Computed values

Within r2SCAN+rVV10, In3NbS6 (P1) (remark: the magnetic order is undecided) is found to have a maximum on-site magnetic moment of 0.43 μ_B, a saturation magnetization of 0.00 T and an energy of the lowest non-ferromagnetic order relative to the ferromagnetic state of -1 meV per magnetic atom.
Within r²SCAN, μ-Ta6Co7 is found to have a maximum on-site magnetic moment of 1.69 μ_B, a saturation magnetization of 0.00 T, an absolute spin polarisation at the Fermi level of 0.00 % and an energy of the lowest non-ferromagnetic order relative to the ferromagnetic state of -14 meV per magnetic atom.
Fe2OF4 (P21/c) was studied in r2SCAN+U, where its maximum on-site magnetic moment equals 4.01 μ_B, its saturation magnetization equals 0.00 T and its energy of the lowest non-ferromagnetic order relative to the ferromagnetic state equals -156 meV per magnetic atom.
NaCoO2 (Pna21) was studied in HSE06, where its maximum on-site magnetic moment equals 2.85 μ_B, its saturation magnetization equals 0.00 T and its energy of the lowest non-ferromagnetic order relative to the ferromagnetic state equals -174 meV per magnetic atom.
MnReN2 (R3m) was studied in r²SCAN (remark: the magnetic order is undecided), where its maximum on-site magnetic moment equals 3.46 μ_B, its saturation magnetization equals 1.10 T and its absolute spin polarisation at the Fermi level equals 54 %.
Mn2NCl (Pna21) was studied in r2SCAN+U+rVV10, where its maximum on-site magnetic moment equals 3.81 μ_B, its saturation magnetization equals 0.00 T and its energy of the lowest non-ferromagnetic order relative to the ferromagnetic state equals -196.5 meV per magnetic atom.
Within r²SCAN, Ni2Pd6Te (C2/m) is found to have a maximum on-site magnetic moment of 1.05 μ_B, a saturation magnetization of 0.00 T, an absolute spin polarisation at the Fermi level of 0.00 % and an energy of the lowest non-ferromagnetic order relative to the ferromagnetic state of -5.5 meV per magnetic atom.
Ti2CrGa5 (P4/mmm) was studied in r²SCAN, where its maximum on-site magnetic moment equals 2.72 μ_B, its saturation magnetization equals 0.00 T, its absolute spin polarisation at the Fermi level equals 0.00 % and its energy of the lowest non-ferromagnetic order relative to the ferromagnetic state equals -32 meV per magnetic atom.
Sr3NiPd8 (R3m) was studied in PBEsol (remark: the magnetic order is undecided), where its maximum on-site magnetic moment equals 0.59 μ_B, its saturation magnetization equals 0.00 T, its absolute spin polarisation at the Fermi level equals 0.00 % and its energy of the lowest non-ferromagnetic order relative to the ferromagnetic state equals -3 meV per magnetic atom.
Ni3HfO5 (P-1) was studied in r2SCAN+U, where its maximum on-site magnetic moment equals 1.68 μ_B, its saturation magnetization equals 0.00 T and its energy of the lowest non-ferromagnetic order relative to the ferromagnetic state equals -90 meV per magnetic atom.
Within r2SCAN+U, Mn2ZrO4 (P4122) is found to have a maximum on-site magnetic moment of 4.20 μ_B, a saturation magnetization of 0.00 T and an energy of the lowest non-ferromagnetic order relative to the ferromagnetic state of -43 meV per magnetic atom.
CoGaNbO6 (P21/c) was studied in r2SCAN+U, where its maximum on-site magnetic moment equals 0.86 μ_B, its saturation magnetization equals 0.00 T and its energy of the lowest non-ferromagnetic order relative to the ferromagnetic state equals -5 meV per magnetic atom.
Within r²SCAN, La2NbO5 (C2/m) (remark: the magnetic order is undecided) is found to have a maximum on-site magnetic moment of 0.15 μ_B, an absolute spin polarisation at the Fermi level of 81 % and an energy of the lowest non-ferromagnetic order relative to the ferromagnetic state of 0.0 meV per magnetic atom.
Mn3VTe4 (P63/mmc) was studied in r2SCAN+rVV10, where its maximum on-site magnetic moment equals 4.36 μ_B, its saturation magnetization equals 0.00 T and its energy of the lowest non-ferromagnetic order relative to the ferromagnetic state equals -140 meV per magnetic atom.
Fe4Rh3Pd (P4/mmm) was studied in r²SCAN (remark: the magnetic order is undecided), where its maximum on-site magnetic moment equals 3.43 μ_B, its saturation magnetization equals 1.80 T, its absolute spin polarisation at the Fermi level equals 82 % and its energy of the lowest non-ferromagnetic order relative to the ferromagnetic state equals 0.0 meV per magnetic atom.
Within r²SCAN, Fe6WO12 (R-3) is found to have a maximum on-site magnetic moment of 3.79 μ_B, a saturation magnetization of 0.00 T and an energy of the lowest non-ferromagnetic order relative to the ferromagnetic state of -187 meV per magnetic atom.
In experiments on CuCrO2 (R-3m), the ordered moment is 2.8 μB (for Cr, give or take 0.2, the largest moment of an elliptical helix, at 5 K, by neutron diffraction, on a single crystal). Within r2SCAN+U, mcconnellite (CuCrO2) is found to have a maximum on-site magnetic moment of 2.44 μ_B, a saturation magnetization of 0.00 T and an energy of the lowest non-ferromagnetic order relative to the ferromagnetic state of -7 meV per magnetic atom.
Within r2SCAN+U, NiScRhO5 (P21/c) is found to have a maximum on-site magnetic moment of 1.02 μ_B, a saturation magnetization of 0.00 T and an absolute spin polarisation at the Fermi level of 100 %.
Fe4Co3Ni (P4/mmm) was studied in r²SCAN, where its maximum on-site magnetic moment equals 3.10 μ_B, its saturation magnetization equals 2.34 T, its absolute spin polarisation at the Fermi level equals 65 % and its energy of the lowest non-ferromagnetic order relative to the ferromagnetic state equals 263 meV per magnetic atom.
Co4Pd6Pt4Be (I4/mmm) was studied in PBEsol (remark: the magnetic order is undecided), where its maximum on-site magnetic moment equals 1.89 μ_B, its saturation magnetization equals 0.54 T, its absolute spin polarisation at the Fermi level equals 37 % and its energy of the lowest non-ferromagnetic order relative to the ferromagnetic state equals 1 meV per magnetic atom.
V2Mn2Fe2GeSi4 (Ibam) was studied in r²SCAN, where its maximum on-site magnetic moment equals 2.25 μ_B, its saturation magnetization equals 0.00 T, its absolute spin polarisation at the Fermi level equals 0.00 % and its energy of the lowest non-ferromagnetic order relative to the ferromagnetic state equals -8 meV per magnetic atom.
TmCrGe (Imma) was studied in r²SCAN (remark: 4f moments left out), where its maximum on-site magnetic moment equals 2.74 μ_B, its saturation magnetization equals 0.00 T and its absolute spin polarisation at the Fermi level equals 0.00 %.
NiSc3O6 (P-3m1) was studied in r2SCAN+U (remark: the magnetic order is undecided), where its maximum on-site magnetic moment equals 1.44 μ_B, its saturation magnetization equals 0.10 T, its absolute spin polarisation at the Fermi level equals 100 % and its energy of the lowest non-ferromagnetic order relative to the ferromagnetic state equals 0.0 meV per magnetic atom.
Within r²SCAN, Co3WN5 (C2221) is found to have a maximum on-site magnetic moment of 1.91 μ_B, a saturation magnetization of 0.00 T and an absolute spin polarisation at the Fermi level of 0.00 %.
MnRhZnSn (I-4m2) was studied in r²SCAN, where its maximum on-site magnetic moment equals 3.92 μ_B, its saturation magnetization equals 0.76 T, its absolute spin polarisation at the Fermi level equals 3 % and its energy of the lowest non-ferromagnetic order relative to the ferromagnetic state equals 29.2 meV per magnetic atom.
Within r2SCAN+U, double perovskite CaMnTi2O6 (P42mc) is found to have a maximum on-site magnetic moment of 4.21 μ_B, a saturation magnetization of 0.00 T and an energy of the lowest non-ferromagnetic order relative to the ferromagnetic state of -5 meV per magnetic atom.
Within r2SCAN+rVV10, NiCoMnMo4B7N7S8Cl6 (P-3) (remark: the magnetic order is undecided) is found to have a maximum on-site magnetic moment of 4.48 μ_B, a saturation magnetization of 0.00 T and an energy of the lowest non-ferromagnetic order relative to the ferromagnetic state of -3 meV per magnetic atom.
HfMnNiZn2Ge4 (Amm2) was studied in r²SCAN (remark: the magnetic order is undecided), where its maximum on-site magnetic moment equals 3.47 μ_B, its saturation magnetization equals 0.24 T, its absolute spin polarisation at the Fermi level equals 11 % and its energy of the lowest non-ferromagnetic order relative to the ferromagnetic state equals 2 meV per magnetic atom.
Within r2SCAN+U, Nb4VO12 (P1) (remark: the magnetic order is undecided) is found to have a maximum on-site magnetic moment of 0.76 μ_B, a saturation magnetization of 0.05 T and an energy of the lowest non-ferromagnetic order relative to the ferromagnetic state of 0.0 meV per magnetic atom.
CoAl2Se4 (P-3m1) was studied in r2SCAN+rVV10, where its maximum on-site magnetic moment equals 2.42 μ_B.
Sc2V5Co6Sn2Sb5 (I-4m2) was studied in r²SCAN (remark: the magnetic order is undecided), where its maximum on-site magnetic moment equals 1.45 μ_B, its saturation magnetization equals 0.06 T, its absolute spin polarisation at the Fermi level equals 79 % and its energy of the lowest non-ferromagnetic order relative to the ferromagnetic state equals 0.0 meV per magnetic atom.
Within r2SCAN+U, Cu3NiO6 (Ibca) is found to have a maximum on-site magnetic moment of 1.20 μ_B, a saturation magnetization of 0.11 T and an absolute spin polarisation at the Fermi level of 24 %.